First-principles data

formula  space group  system  method  remark  result  experiment
PdNiSi  P31m, #157  Pt_{Ni} center, substituted fraction x = 1/9  DFT (PBE)  -  a-axis length 6.157 Å; c 3.552 Å; mean dopant–neighbour distance over the 4 closest atoms 2.417 Å; relative change in volume per atom 1.870 %  -
AlOCl  Pmmn, #59  free-standing 2D crystal, thickness of 2 layers  PBE+D3  -  cleavage energy 0.24 J/m^2  -
Ag4GeCS6  Cm, #8  (0 1 0) slab, film thickness 11.8 Å  r2SCAN meta-GGA  -  ionization potential (IP) 5.67 eV  -
ZrPtS2Se2  -  free-standing 2D crystal  r2SCAN meta-GGA  doubtful  electron affinity χ 4.97 eV  -
AuAlC2N4  C2/m, #12  (0 1 0) slab, film thickness 6.3 Å  DFT (PBE)  -  electron affinity χ 2.65 eV  -
Sn2Si3Ge5  Cm  neutral Ge-on-Si antisite (site 1 of 2), 30-atom cell, from the pure elements  PET-OMAD-S (machine-learned potential)  -  defect formation enthalpy ΔHf -0.05 eV  -
HfSiO4  P63mc, #186  -  r2SCAN meta-GGA  -  ΔHf -3.23 eV per atom  HfSiO4 (I41/amd): formation enthalpy -2050 kJ/mol (powder, 298 K, drop solution calorimetry)
MnFe2Co  Cmmm, #65  (0 1 0) slab, film thickness 3.9 Å  MEAM (force field)  -  specific surface energy 2.06 J/m^2  -
CaGeSi  R3m, #160  (11-20) slab, film thickness 7.8 Å  PBE+D3(BJ)  -  WF 3.21 eV  -
In2Ga2AlAs5  Imm2  (100) surface, 6.2 Å film  DFT (PBEsol)  -  electron affinity χ 4.87 eV  -
Mg6P3Br2Cl  R32, #155  -  DFT (PBEsol)  -  electron effective mass m* 0.25 mₑ  -
In2GaN3  P3m1, #156  -  DFT-LDA  -  ΔHf -0.33 eV per atom  -
Li2NbBiO6  R-3  -  DFT (PBEsol)  -  bulk modulus B0 127 GPa  -
CdO  -  (110) thin film, ~14 Å thick  DFT (PBE)  -  ionization potential (IP) 5.67 eV  -
Ti3Ni  Pm-3m, #221  -  DFT (PBE)  doubtful: the cell and its end members may not have kept one structure  mixing energy relative to Ti and Ni in the Fm-3m structure -125.4 meV/atom  -
Ge3Sn2SiN8  Pm, #6  -  DFT (PBEsol)  -  electron effective mass m* 0.23 mₑ  -
ordered In0.4Ga0.6As  Cm, #8  (0 1 0) slab, film thickness 8.2 Å  HSE06 hybrid DFT  -  calculated VBM–CBM gap 1.72 eV  In0.4Ga0.6As (alloy, F-43m): band gap 0.9 eV (polycrystal, direct, n-type, extrapolated to 0 K, optical absorption)
ordered Mg0.5Zn0.5O  R3m, #160  neutral v_{O} center (next to 3 Mg and 1 Zn), supercell of 28 atoms  HSE06@PBE  -  calculated widest gap in the density of states around EF 2.836 eV; calculated occupied-unoccupied gap 2.836 eV  Mg0.5Zn0.5O (alloy): band gap 4.5 eV (film, metastable solid solution)
Li2H2SeO5  P21, #4  -  DFT (PBEsol)  -  a-axis length 5.628 Å; unit-cell edge length b 4.941 Å; c 8.449 Å; density ρ 2.583 g/cm³; mean nearest-neighbor separation 1.514 Å; lattice parameter β (conventional cell) 106.9 degrees  a = 5.58, b = 5.028, c = 8.452 Å (diffraction, on the paper's own axes), density 2.565 g/cm³
ordered ZnS0.8Te0.2  I-4m2, #119  (1 0 0) slab, film thickness 3.9 Å  DFT (PBEsol)  doubtful: the cells may differ in a second way, such as a distortion that only some of them made, so their differences needn't come from the stated change  slab thickness d between the centres of the outermost atoms 6.095 Å  -
Ga3AsSb2  P3m1, #156  neutral v_{As} center, 24-atom supercell, referenced to the pure elements  PET-OMat-S (machine-learned potential)  -  defect formation enthalpy ΔHf 2.44 eV  -
beta-Hg  I4/mmm  -  DFT (PBEsol)  -  mean atomic volume 23.9 Å³ per atom  Hg (P21/c): volume 45.13 Å³/atom (diffraction)
AlGa2As3  I-4m2, #119  -  GFN1-xTB (tight binding)  -  mean atomic volume 23.2 Å³ per atom  -
phenacite-type Ge3N4  -  Si_{Ge} center, substituted fraction x = 1/12  HSE06@PBE  -  calculated widest gap in the density of states around EF 3.527 eV; calculated occupied-unoccupied gap 3.527 eV  -
AlB2  -  (10-11) film, about 12 Å thick, with Mg for the outermost Al  DFT (PBE)  -  DOS within ~0.2 eV of EF 0.306 states/eV per atom  -
baddeleyite-type TiO2  -  -  r2SCAN meta-GGA  -  mean atomic volume 9.7 Å³ per atom  volume 8.68 Å³/atom (diffraction)
wurtzite AlN  P63mc  (10-10) surface, 16.2 Å film  revTPSS  doubtful: it includes the strain energy of another functional's geometry  specific surface energy 2.33 J/m^2  -
PbAs2O6  P-31m, #162  -  HSE06 hybrid DFT  -  calculated smallest direct gap 3.827 eV  -
In2AlGa3N6  P1, #1  -  SevenNet-0 (machine-learned potential)  -  mean atomic volume 12.8 Å³ per atom  -
SnSiGeN4  P21/m, #11  -  MACE-MPA-0+D3(BJ) (machine-learned potential)  -  Hill-averaged shear modulus GH 54.90 GPa; Hill Young's modulus EH 148.6 GPa; ω_max(Γ) of the simulation cell 858.4 cm-1; mixing enthalpy with respect to P21/m Si2GeN4 and P21/m Sn2GeN4 20.81 meV/atom; VRH Poisson's ratio 0.353; hardness (Vickers, empirical estimate) 8.290 GPa  -
Na3Li5O4  P-43m  -  mBJ  doubtful  direction-averaged hole mass mh (harmonic mean) 2.748 mₑ  -
tetradymite-type Sb2SeTe2  -  free-standing 2D crystal, thickness of 2 layers  PBE+D3(BJ)  doubtful  direction-averaged hole mass mh (harmonic mean) 0.216 mₑ  -